DFT results

According to rev-vdW-DF2, MoSSe (C2/m) (remark: doubtful) has an electron effective mass of 0.55 m_e. According to r²SCAN, Ge2BiSb3Te8 (Cm) (remark: doubtful: it includes the strain energy of another functional's geometry) has a formation energy of -0.03 eV/atom. At the GGA-PBEsol level, Cu2Ti3TeP6O24 (R3) shows a volume of 12.7 Å³/atom. At the PBE+D3(BJ) level, a neutral S-on-Se antisite defect (S(Se)) (site 1 of 2) in Pt3Se4S2 (R3) (36-site supercell) shows a mean outward shift of the defect site's first shell of neighbours of -0.031 Å and a largest shift of a host atom of 0.037 Å. At the HSE06@PBE level, K2AgBi (Cmcm) shows a calculated band gap of 1.18 eV. According to r²SCAN, ZrTiGe2Si2 (C2) (remark: doubtful: it includes the strain energy of another functional's geometry) has a formation energy of -0.45 eV/atom. At the LDA level, O at the N position (O(N)) in MoN (P63/mmc) (25% O-doped) shows a density of states within about 0.4 eV of the Fermi level of 0.595 states/eV per atom. At the GGA-PBEsol level, an ordered NiGe0.5Si0.5(010) slab (P21/m) (slab thickness = 3.4 Å) (remark: doubtful: it includes the strain energy of another functional's geometry) shows a surface energy of 1.57 J/m2. According to PET-MAD-S 1.6 (machine-learned potential), In3Ga2AlN6 (P3m1) has a volume of 13.3 Å³/atom. As measured, TiO2 (Pbcn) has a band gap of 3.18 eV (powder, nanostructure, valence-loss EELS and UV-VIS diffuse reflectance). At the HSEsol level, a TiO2-II(100) slab (slab thickness = 4.5 Å) shows a calculated band gap of 4.65 eV. At the rSCAN level, a Cd2Hg2ZnS5(100) slab (Imm2) (slab thickness = 4.1 Å) shows an ionization potential of 5.92 eV. At the GGA-PBEsol level, a (0001) film of Au2InGa2 (about 13 Å thick (on the ordered crystal's own axes), with Al for the outermost Ga) shows a density of states within about 0.2 eV of the Fermi level of 0.369 states/eV per atom. According to GGA-PBE, an ordered Sc0.8In0.2N(010) slab (Immm) (slab thickness = 4.6 Å) has an electron affinity of 2.81 eV. According to GGA-PBEsol, a (10-10) slab of CaLi2 (thickness ~11 Å, Y replacing the outermost Ca atoms) has a work function of 3.10 eV. According to GGA-PBEsol, Ti at the Hf position (Ti(Hf)) (next to 1 C and 5 N) in Hf2ZrCN2 (I4mm) (25% Ti-doped) has a density of states within about 0.4 eV of the Fermi level of 0.282 states/eV per atom. According to optB88-vdW, C at the N position (C(N)) (site 2 of 8) in GeSi2N4 (Pm) (1 in every 16 substituted) has a net spin moment of the cell of 1 μB and a largest spin moment on one atom of 0.365 μB. According to HSE06, an ordered Mg0.5Zn0.5Se(11-20) slab (P3m1) (slab thickness = 6.1 Å) has an electron affinity of 3.06 eV. According to GGA-PBEsol, Co at the Ni position (Co(Ni)) in CuAl2-type Ta2Ni (I4/mcm) (1 in every 8 substituted) has a density of states within about 0.4 eV of the Fermi level of 0.912 states/eV per atom. When ZnSb (Pbca) is measured, a = 6.218, b = 7.741, c = 8.115 Å (diffraction, on the paper's own axes). At the r²SCAN level, CdSb-type ZnSb shows a lattice constant a of 6.220 Å, a lattice constant b of 7.733 Å and a lattice constant c of 8.133 Å. At the GGA-PBE level, TiCo2Be (Fm-3m) (remark: doubtful) shows a density of states within about 0.2 eV of the Fermi level of 0.173 states/eV per atom. When BN (hexagonal (layered), P63/mmc) is measured, the smallest direct gap is 6.42 eV (film, 300 K, photocurrent excitation spectroscopy). At the HSE06@PBE level, a w-BN(11-20) slab (P63mc) (slab thickness = 7.7 Å) shows a calculated smallest direct gap of 5.729 eV. According to GGA-PBE, Pd5CdSe (P4/mmm) has a density of states within about 0.4 eV of the Fermi level of 0.381 states/eV per atom. Measurements on GaP (F-43m) find a bulk modulus of 88.2 GPa (zincblende, ultrasonic). According to PBE+D3, zinc-blende GaP (F-43m) has a bulk modulus of 78 GPa. According to PET-MAD-S 1.6 (machine-learned potential), stage-2 lithiated graphite (LiC12) (remark: doubtful: it includes the strain energy of another functional's geometry) has a formation energy of -0.12 eV/atom. At the revPBE level, a neutral In vacancy in La3InC (Pm-3m) (40-atom cell, from the pure elements) (remark: doubtful: it includes the strain energy of another functional's geometry) shows a formation energy of 2.91 eV. At the PBE+D3(BJ) level, BiSb3Te6 (Pm) shows a mean spacing of the layers of 10.02 Å. At the WC level, a CsKSe(110) slab (F-43m) (slab thickness = 11.3 Å) (remark: doubtful: it includes the strain energy of another functional's geometry) shows a surface energy of 0.18 J/m2. According to GGA-PBE, Pb at the In position (Pb(In)) (site 2 of 2) in In2GaAl2P5 (Cm) (1 in every 6 substituted) has a lattice constant a of 13.36 Å, a lattice constant b of 4.022 Å, a lattice constant c of 9.930 Å, a mean distance from the doped site to its 4 nearest neighbours of 2.712 Å and a change in volume per atom of 1.498 %. At the HSE06 level, La substituting for Ba in KBa4Sb3O (Fmmm) (1 in 16) shows a calculated widest gap near the Fermi level of 0.888 eV, a calculated gap between filled and empty levels of 0.000 eV, a net spin moment of the cell of 1 μB and a largest spin moment on one atom of 0.126 μB. According to HSE06, a KNa2Cl3(010) slab (Immm) (slab thickness = 14.8 Å) has a calculated band gap of 6.24 eV. As measured, ZrO2 (tetragonal, P42/nmc) has a smallest direct gap of 5.87 eV (film, nanostructure, 5 nm layers in Al2O3 nanolaminate, Al2O3 absorption subtracted, optical transmission and reflection). According to GGA-PBE, a ZrO2(100) slab (P42/nmc) (slab thickness = 5.4 Å) has a calculated smallest direct gap of 2.625 eV. At the GGA-PBE level, N substituting for O (site 2 of 3) in MgZn2O3 (Cmc21) (4.17% N) shows a net spin moment of the cell of 1 μB and a largest spin moment on one atom of 0.467 μB.